KNbSe2 (P63/mmc): calculated and measured properties

Lattice constant a. Calculations give 3.625 Å with PBE and 3.612 Å with r2SCAN. In the lab it is 3.48 Å (diffraction).

Lattice constant c. Calculations give 16.35 Å with PBE and 16.23 Å with r2SCAN. In the lab it is 17.04 Å (diffraction).

Volume. Calculations give 23.26 Å³/atom with PBE, 23.65 Å³/atom with BEEF-vdW, 22.2 Å³/atom with PBEsol, 23.22 Å³/atom with optB88-vdW, 22.18 Å³/atom with PET-OMAD-S (machine-learned potential), 22.59 Å³/atom with r2SCAN+rVV10, 22.94 Å³/atom with r2SCAN, 22.92 Å³/atom with revPBE0, 22.58 Å³/atom with HSE06, 21.48 Å³/atom with LDA, 21.28 Å³/atom with HSE06+D3, 22.12 Å³/atom with SG4, 22.41 Å³/atom with PET-OMat-S+D3(BJ) (machine-learned potential) and 21.93 Å³/atom with HSEsol. In the lab it is 22.34 Å³/atom (diffraction).